{"formula": "InGaYN3", "sg": "Cm", "xc": "PBEsol", "computed E_g [eV]": 1.68}
{"formula": "AgNO2", "sg": "Imm2", "case": "ε_[100] = +1.2%, uniaxial", "xc": "r²SCAN+D3(BJ)", "remark": "without LO-TO splitting", "highest optical phonon frequency at Γ [1/cm]": 1321}
{"formula": "MgZn7O8", "sg": "P3m1", "xc": "mBJ", "computed minimum direct energy gap [eV]": 2.687}
{"formula": "RuZrSr2O6", "sg": "I4/m", "case": "+2.4% [001] uniaxial strain, lateral dimensions fixed", "xc": "PBEsol", "DOS within ~0.2 eV of E_F [states/eV per atom]": 0.268, "spin polarization around the Fermi energy [%]": -95.85, "largest atomic spin magnetic moment [Bohr magnetons]": 1.066, "E_strain [meV atom⁻¹]": 7.821, "uniaxial stress σ (positive in tension) [GPa]": 7.887}
{"formula": "VMoS2Se2", "sg": "P3m1", "case": "+0.75% biaxial strain in the (0001) plane", "xc": "PBE+D3(BJ)", "volume per atom [Å³/atom]": 18.3}
{"formula": "SnSi2CO8", "sg": "C2", "xc": "MACE-MPA-0+D3(BJ) (machine-learned potential)", "arithmetic mean of the Voigt and Reuss shear moduli [GPa]": 32.25, "E_Hill [GPa]": 78.75, "isotropic Poisson ratio (VRH)": 0.221, "polycrystalline longitudinal sound velocity [km s⁻¹]": 4.966, "transverse elastic wave velocity in the polycrystal [km s⁻¹]": 2.973, "elastic Debye temperature θ_D [K]": 428.5}
{"formula": "α-V2Zn3O8", "case": "+2.4% biaxial strain parallel to (100)", "xc": "r2SCAN", "volume per atom [Å³/atom]": 11.4}
{"formula": "ScGe2SbTe5", "sg": "P3m1", "xc": "rev-vdW-DF2", "hole effective mass m_h* harmonically averaged over directions [mₑ]": 0.128}
{"formula": "ZrHfS4", "sg": "P2/m", "case": "+1% biaxial strain parallel to (100)", "xc": "PBEsol", "hole effective mass m_h* harmonically averaged over directions [mₑ]": 0.627}
{"formula": "trirutile-type Bi2MgO6", "xc": "SevenNet-l3i5 (machine-learned potential)", "volume per atom [Å³/atom]": 13.4}
{"formula": "In2AlAsSb2", "sg": "P3m1", "case": "-0.8% biaxial strain in the (0001) plane", "xc": "PBE", "E_strain [meV atom⁻¹]": 1.140, "avg. in-plane stress (+ = tension) [GPa]": -0.724}
{"formula": "CdZn3Te4", "sg": "P3m1", "case": "-2.4% biaxial strain in the (0001) plane", "xc": "bond-order (force field)", "E_strain [meV atom⁻¹]": 9.120, "avg. in-plane stress (+ = tension) [GPa]": -2.221}
{"formula": "GeSiO4", "sg": "P2", "xc": "rigid-ion Morse (force field)", "remark": "doubtful: the cell may not be fully relaxed", "volume per atom [Å³/atom]": 14.4}
{"formula": "MgNi4Ge", "sg": "P-6m2", "case": "external pressure of 15 GPa", "xc": "PBEsol", "DOS within ~0.2 eV of E_F [states/eV per atom]": 0.576}
{"formula": "AlGaPAs", "sg": "P3m1", "xc": "GW (G0W0@PBE)", "computed E_g [eV]": 1.72}
{"formula": "GaHgS2", "sg": "P-6m2", "xc": "LDA", "volume per atom [Å³/atom]": 23.8}
{"formula": "Zn5PbSeTe5", "sg": "P3m1", "xc": "PBEsol", "enthalpy of formation [eV per atom]": -0.36}
{"formula": "MoMnBa2O6", "sg": "Fm-3m", "case": "external pressure of 4 GPa", "experiment": "MoMnBa2O6 (cubic rock-salt-ordered double perovskite, Fm-3m) at ambient pressure: ordered moment 4.04 μB (powder, for Mn, neutron diffraction)", "xc": "PBE", "DOS within ~0.2 eV of E_F [states/eV per atom]": 0.334, "spin polarization around the Fermi energy [%]": 16.61, "largest atomic spin magnetic moment [Bohr magnetons]": 3.572}
{"formula": "NbTaC", "sg": "P3m1", "xc": "PET-OMat-S (machine-learned potential)", "enthalpy of formation [eV per atom]": -0.57}
{"formula": "SnHfPb2O6", "sg": "I4mm", "case": "external pressure of 4 GPa", "xc": "mBJ", "computed minimum direct energy gap [eV]": 3.824}
{"formula": "TaBiSr2O6", "sg": "Pmm2", "xc": "rev-vdW-DF2", "volume per atom [Å³/atom]": 16.8}
{"formula": "MnPbSr2O6", "sg": "P-3m1", "xc": "CHGNet 0.3.0 (machine-learned potential)", "remark": "not the ground state", "arithmetic mean of the Voigt and Reuss shear moduli [GPa]": 12.92, "E_Hill [GPa]": 35.81, "elastic stiffness constant C11 [GPa]": 95.95, "elastic stiffness constant C12 [GPa]": 28.96, "elastic stiffness constant C13 [GPa]": 21.99, "elastic stiffness constant C33 [GPa]": 136.3}
{"formula": "VB", "sg": "Fm-3m", "experiment": "VB (CrB type, Cmcm): density 5.44 g/cm³ (pycnometry)", "xc": "LDA", "theoretical density [g/cm3]": 5.494, "mean NN distance [Å]": 2.105, "lattice constant a [Å]": 4.211, "average nearest-neighbor distance at the 6-coordinate B site [Å]": 2.105}
{"formula": "MoTiN2", "sg": "P63/mmc", "xc": "PBEsol", "remark": "doubtful: it includes the strain energy of another functional's geometry", "enthalpy of formation [eV per atom]": -1.12}